- ZrMoS4 (space group P-6m2), at the lattice parameters of ZrMoSe4: r²SCAN (remark: doubtful) average DOS within approximately ±0.2 eV of the Fermi level 0.198 states/eV per atom
- YNi2P2 (space group I4/mmm): PET-MAD-S 1.6 (machine-learned potential) lowest zone-center optical phonon frequency (negative if imaginary) 141.4 cm⁻¹
- MoReS2Se2, sheet, +1.5% biaxial strain in its plane: GGA-PBEsol average DOS within approximately ±0.2 eV of the Fermi level 0.575 states/eV per atom
- arsenopyrite-type RuSbS: GGA-PBEsol hole effective mass (harmonic mean over directions) 0.592 m0
- TaZrC2 (space group P4/nmm): r²SCAN (remark: doubtful) average DOS within approximately ±0.2 eV of the Fermi level 0.226 states/eV per atom
- Ge2Bi2SeTe4 (space group Cm), (001) in-plane biaxial strain of +1%: GGA-PBEsol cell volume per atom 30.8 A^3/atom
- rubidium iron tetrafluoride (RbFeF4) (space group P4/mmm): GGA-PBEsol maximum spin magnetic moment on a single atom 3.755 Bohr magnetons
- InAlO3 (space group P6_3/mmc), (0001) in-plane biaxial strain of +0.5%: GW (G₀W₀@PBE) calculated E_gap 4.00 eV
- Cu2CdSnO4 (space group P-3m1), (0001) in-plane biaxial strain of +1.2%: GGA-PBEsol strain perpendicular to the (0001) plane -0.904 %
- ScSbSTe2, sheet: GGA-PBE (remark: doubtful) electron affinity (EA) 3.36 eV
- NiAs-type molybdenum mononitride (space group P6_3/mmc), (11-20) in-plane biaxial strain of +0.8%: GGA-PBEsol cell volume per atom 9.9 A^3/atom; vs measured: unstrained MoN (P63mc): volume = 10.01 Å³/atom (diffraction)
- ordered PbS0.5Se0.5 (space group P4/nmm): DFT-LDA (remark: doubtful: the gap is so narrow that the bands may be inverted) hole effective mass (harmonic mean over directions) 0.100 m0
- ordered TiGa0.5Al0.5 (space group P4/mmm), +3% [110] uniaxial strain: r²SCAN average DOS within approximately ±0.2 eV of the Fermi level 0.740 states/eV per atom, ⟨vF⟩ 3.945 10⁵ m/s
- GaAlO3 (space group R3c), +1.6% biaxial strain in the (0001) plane, other dimensions held: GGA-PBE hole effective mass (harmonic mean over directions) 1.657 m0, energy relative to the unstrained structure 7.583 meV per atom, average in-plane stress (tensile positive) 8.275 GPa
- Li2AgAuPd2O4 (space group Pmm2), biaxially strained by +2% in the (100) plane, cell otherwise fixed: GGA-PBE energy relative to the unstrained structure 4.481 meV per atom, average in-plane stress (tensile positive) 2.980 GPa
- ordered Sn0.5Ge0.5Se0.5Te0.5 (space group R3m): DFT-LDA stiffness matrix element C44 38.98 GPa, VRH Poisson's ratio 0.230, longitudinal sound speed in the polycrystalline material 3.672 km/s, speed of sound (shear waves, polycrystal) 2.175 km/s, Debye temperature derived from elastic moduli 242.3 K
- MgRh4O8 (space group R3m): GGA-PBEsol (remark: doubtful) formation enthalpy -0.95 eV atom⁻¹
- zinc-blende HfC (space group F-43m): MACE-MPA-0 (machine-learned potential) B0 145 GPa; vs measured: HfC (Fm-3m): bulk modulus = 242 GPa (room-temperature experiment of Brown et al. 1966)
- HfSi5C6 (space group P3m1): SevenNet-l3i5+D3(BJ) (machine-learned potential) lowest zone-center optical phonon frequency (negative if imaginary) 50.46 cm⁻¹
- hexagonal niobium diboride, -2% [0001] uniaxial strain: SevenNet-l3i5 (machine-learned potential) cell volume per atom 9.3 A^3/atom
- ordered GaP0.25As0.5Sb0.25 (space group Cm): GFN1-xTB (tight binding) B0 59 GPa
- Hf3V2N5 (space group Immm): SevenNet-l3i5 (machine-learned potential) cell volume per atom 10.7 A^3/atom
- elemental rhodium (Rh) (space group Fm-3m): r²SCAN cell volume per atom 13.8 A^3/atom; vs measured: volume = 13.75 Å³/atom (diffraction)
- Ag3In3Bi2 (space group Pmm2), under 4 GPa: MACE-MPA-0 (machine-learned potential) cell volume per atom 23.3 A^3/atom